Calculations on Mg<sub>6</sub>S<sub>7</sub>Zn in #166 (-2% uniaxial strain along [0001]) with r²SCAN+D3(BJ) yield a computed min. direct gap of 2.884 eV.
With SevenNet-l3i5 (machine-learned potential), we obtain for rock-salt SSn an isotropic aggregate V<sub>P</sub> of 4.176 km/s, a transverse acoustic velocity v<sub>T</sub> in polycrystalline form of 2.094 km/s and a Debye temperature (elastic) of 239.2 K. Measurements on SSn (Pnma) find a longitudinal speed of sound of 3715 m/s, or 3.715 km/s (ultrasonic pulse echo) and a transverse speed of sound of 1701 m/s, or 1.701 km/s (ultrasonic pulse echo). Measurements on SSn (phase not stated) find a Debye temperature of 270 K (80 K).
With DFT-PBEsol, we obtain for As<sub>2</sub>Ga<sub>2</sub>InSb in #44 (-1% biaxial strain in the (001) plane) a lattice parameter a of 4.149 Å, a cell length b of 12.54 Å, a cell length c of 6.000 Å, a theoretical density of 5.597 g/cm^3, a mean distance to the closest neighbouring atom of 2.509 Å and a shortest Sb nearest-neighbour distance of 2.627 Å.
With DFT-PBE, we obtain for AlLiY<sub>6</sub> in #187 a lowest q = 0 optical phonon frequency ν<sub>opt</sub> (minus sign if imaginary) of -53.72 cm-1.
Calculations on BrGa<sub>2</sub>P in #160 with DFT (LDA) yield a hole conductivity effective mass (directional harmonic mean) of 0.502 m_e, a G<sub>Hill</sub> of 14.19 GPa, a Hill Young's modulus E<sub>H</sub> of 36.83 GPa, a C11 of 83.34 GPa and a C12 of 27.57 GPa.
Calculations on 8H-SiC in P63mc (-0.75% biaxial strain in the (0001) plane) with CHGNet 0.3.0 (machine-learned potential) yield an energy difference ΔE with respect to the unstrained lattice of 1.070 meV per atom and a mean in-plane stress (negative in compression) of -2.211 GPa.
With r²SCAN+rVV10, we obtain for ordered Hf<sub>0.5</sub>Zr<sub>0.5</sub>C in #123 a mean atomic volume of 12.7 A^3/atom.
Calculations on C<sub>2</sub>NbV in #160 with DFT-PBEsol yield a heat of formation of 0.10 eV atom⁻¹.
With DFT-PBEsol, we obtain for alpha2-AlTi<sub>3</sub> a lowest q = 0 optical phonon frequency ν<sub>opt</sub> (minus sign if imaginary) of 144.5 cm-1.
Calculations on BrGaS in #59 with PET-OMat-S (machine-learned potential) (remark: doubtful: it includes the strain energy of another functional's geometry) yield a heat of formation of -0.68 eV atom⁻¹.
With LAK, we obtain for NiS in #225 a highest spin magnetic moment among all atomic sites of 1.232 Bohr magnetons. In experiments on NiS (NiAs type, P63/mmc), the ordered moment is 1.7 μB (for Ni, low-temperature phase, approximate).
Calculations on GaN with DFT-PBE yield a mean atomic volume of 11.8 A^3/atom. In experiments on GaN (P63mc), the volume is 11.52 Å³/atom (diffraction).
With DFT (LDA), we obtain for HfLi<sub>2</sub>MoO<sub>6</sub> in #148 a lattice parameter a of 5.052 Å, a cell length c of 14.01 Å, a theoretical density of 6.181 g/cm^3 and a mean distance to the closest neighbouring atom of 1.926 Å.
Calculations on an isolated sheet of MoS<sub>4</sub>Sn with RPBE yield a work function of 5.88 eV.
With DFT-PBEsol, we obtain for PbPd<sub>2</sub> in #194 a density of states N(E) averaged over approximately E<sub>F</sub> ± 0.4 eV of 0.702 states/eV per atom.
Calculations on ordered TiPtGe<sub>0.6</sub>Si<sub>0.4</sub> in #160 (+2.4% biaxial strain in the (0001) plane) with DFT-PBEsol yield a lattice parameter a of 4.261 Å, a cell length c of 50.12 Å, a theoretical density of 9.411 g/cm^3, a mean distance to the closest neighbouring atom of 2.527 Å, a shortest Ti nearest-neighbour distance of 2.497 Å and a d<sub>max</sub> from Ti to its first coordination shell of 2.596 Å.
With SCAN, we obtain for O<sub>6</sub>PbSr<sub>2</sub>Zr in #38 (remark: doubtful: it includes the strain energy of another functional's geometry) a heat of formation of -2.74 eV atom⁻¹.
With DFT-PBEsol, we obtain for an isolated sheet of ordered W<sub>0.75</sub>Mo<sub>0.25</sub>S<sub>2</sub> (-1% uniaxial strain in its plane, at right angles to a shortest lattice vector) an energy difference ΔE with respect to the unstrained lattice of 1.436 meV per atom and a σ<sub>2D</sub> (uniaxial, tensile positive) of -1.485 N/m.
Calculations on Al2CS in R3m (-1% uniaxial strain along [11-20]) with DFT (LDA) yield an energy difference ΔE with respect to the unstrained lattice of 1.064 meV per atom and an applied uniaxial stress (σ > 0 for tension) of -2.030 GPa.
With r²SCAN+rVV10, we obtain for ReTe<sub>4</sub>W in #187 (at 1.5 GPa) a density of states N(E) averaged over approximately E<sub>F</sub> ± 0.2 eV of 0.505 states/eV per atom.
Calculations on Al<sub>2</sub>GaN<sub>3</sub> in #186 with DFT-PBE (remark: doubtful: it includes the strain energy of another functional's geometry) yield a ΔE relative to the P3m1 ordered structure (17% unlike pairs) of 0.915 meV per atom.
With DFT-PBEsol, we obtain for Sc2AlN3 in P-3m1 (+0.8% uniaxial strain along [0001]) a mean atomic volume of 10.3 A^3/atom.
With DFT-PBE, we obtain for CuZr in #221 (-1.5% biaxial strain in the (111) plane) (remark: doubtful) a net spin moment of 0.18 μ_B/atom.
Calculations on ordered Cd<sub>0.125</sub>Hg<sub>0.25</sub>Zn<sub>0.625</sub>Te in #6 with DFT-PBE yield a hole conductivity effective mass (directional harmonic mean) of 0.182 m_e.